According to PBEsol+DMFT at 600 K, BaPbMnO4 in I4mm (double counting: following, kelvin: 600) has a magnetic-ion share of the DMFT DOS at the gap edge where that share is smaller (0 if gapless or if a wide band sets the gap) of 21 %.

At the HSE06 level, KSb(AsO4)2 in P-3 shows a calculated band gap of 4.4 eV.

At the r2SCAN level, NaLi2MnP2 in I-42d shows a ρ_calc of 2.34 g/cm3, a formation energy with respect to competing phases of 118 meV/atom, an atomisation energy per atom of 2.98 eV atom⁻¹ and a density of states at the Fermi energy of 0.21 per eV per atom.

According to PBE, TlAg3Te2 in Pmn2_1 has a formation energy from the elements of -0.1 eV atom⁻¹.

At the PBE level, BaPbF6 in R-3m shows a calculated smallest valence-to-conduction band separation at the same k-point of 2.93 eV.

According to r²SCAN+rVV10, TiTa3Tc in I4mm has a volume of 17 Å^3/atom.

At the r2SCAN level, EuIrAl2 in Cmcm shows a ρ_calc of 7.98 g/cm3, an atomisation energy per atom of 4.90 eV atom⁻¹ and a density of states at the Fermi energy of 0.65 per eV per atom.

According to G₀W₀@r²SCAN (with r²SCAN's spin-orbit coupling added), RbIO4 in I4_1/amd has a calculated direct QP gap (G₀W₀+SOC) of 6.62 eV and a calculated energy difference between the lowest direct and fundamental quasiparticle gaps (G₀W₀ including spin–orbit coupling) of 0.01 eV.

At the r2SCAN level, ScCrO3 in C2 shows a maximum magnetic moment on an individual atom of 2.40 Bohr magnetons, a magnetisation μ0M of 0.00 T and an energy advantage of parallel spin alignment over the best alternative arrangement of -21.1 meV per magnetic atom. Measurements on ScCrO3 (Pnma) find an ordered moment of 2.7 μB (for Cr, 1.5 K, neutron powder diffraction).

At the r²SCAN+U level, Al2VO4(PO4) in P2_12_12 shows a ρ_calc of 2.23 g/cm3 and a formation energy with respect to competing phases of 33 meV/atom.

According to PBE+U, FeF3 in Im-3 has a volume of 14 Å^3/atom. Experiment gives FeF3 (R-3c) a volume of 12.98 Å³/atom (diffraction).

At the PBE level, CsCl-type HfIr shows a formation energy from the elements of -0.8 eV atom⁻¹. When HfIr (phase not stated) is measured, the formation enthalpy is -196.1 kJ/mol (crystal structure not reported).

According to r2SCAN, CaYNi4Si4 in P4/mmm has a G of 68.3 GPa and a Young's modulus of elasticity of 174 GPa.

At the r²SCAN+rVV10 level, YAg2BiSe4 in Cmm2 shows a ρ_calc of 6.88 g/cm3, a formation energy with respect to competing phases of 36 meV/atom and an atomisation energy per atom of 3.85 eV atom⁻¹.

According to PBEsol+DMFT at 600 K, paramagnetic, KMnCl3 in P4/mbm has a largest equal-time local moment ⟨m_z²⟩^(1/2) from dynamical mean-field theory (DMFT) of 4.87 Bohr magnetons, a largest long-time local moment (z component, paramagnetic DMFT) of 4.9 Bohr magnetons and a paramagnetic bandgap Eg calculated with DMFT of 4.5 eV.

According to PBE, Sb2O3 in P6_3 has a ρ_calc of 3.44 g/cm3, a formation energy with respect to competing phases of 24 meV/atom and an atomisation energy per atom of 4.21 eV atom⁻¹. As measured, Sb2O3 (phase not stated) has a cohesive energy of 4.0547 eV per atom (0 K). As measured, Sb2O3 (valentinite, Pccn) has a density of 5.67 g/cm³.

At the r²SCAN+rVV10 level, Na2ZnSiS4 in I-4 shows a total magnetic moment per atom of 0.0 μ_B/atom.

At the HSE06 with spin-orbit coupling level, PbBi2Te2S2 in R-3m shows a calculated band gap of 0.2 eV.

According to r2SCAN, Rb7Br9 in P2/m has a total magnetic moment per atom of 0.0 μ_B/atom.

At the r²SCAN+rVV10 level, Ag2SrI4 in R3m shows a volume of 39 Å^3/atom.

According to HSEsol, KLiGeF6 in R3 has a formation energy from the elements of -2.9 eV atom⁻¹.

At the rev-vdW-DF2 level, DyI3 in P6_3/mcm shows a ρ_calc of 5.24 g/cm3 and a formation energy with respect to competing phases of 48 meV/atom.

According to r2SCAN, BaMn(SO4)2 in P321 has a maximum magnetic moment on an individual atom of 4.26 Bohr magnetons, a magnetisation μ0M of 0.00 T and an energy advantage of parallel spin alignment over the best alternative arrangement of -1 meV per magnetic atom.

At the r²SCAN+rVV10 level, Ta2NbB3S2 in P3m1 shows a total magnetic moment per atom of 0.0 μ_B/atom.

At the r2SCAN level, Mg2Ru5Sn3 in R-3m shows a volume of 16 Å^3/atom.

According to HSE06, Cs2MnS2 in Ibam has a calculated smallest valence-to-conduction band separation at the same k-point of 3.75 eV.

At the PBE level, FeF4 in Im-3 shows a calculated smallest valence-to-conduction band separation at the same k-point of 1.41 eV.

At the r2SCAN level, U2PtC2 in I4/mmm shows a total magnetic moment per atom of 0.6 μ_B/atom.

According to r²SCAN+D4, AgBiP2Se6 in R-3 has a total magnetic moment per atom of 0.0 μ_B/atom.

According to r2SCAN, CuAu2RhO4 in C2/m has a ρ_calc of 10.42 g/cm3 and a density of states at the Fermi energy of 0.704 per eV per atom.

According to r2SCAN, ZrZnAl2 in I4/mmm has a volume of 17 Å^3/atom.

According to r²SCAN+U, NiF3 in P-1 has a formation energy from the elements of -1.8 eV atom⁻¹.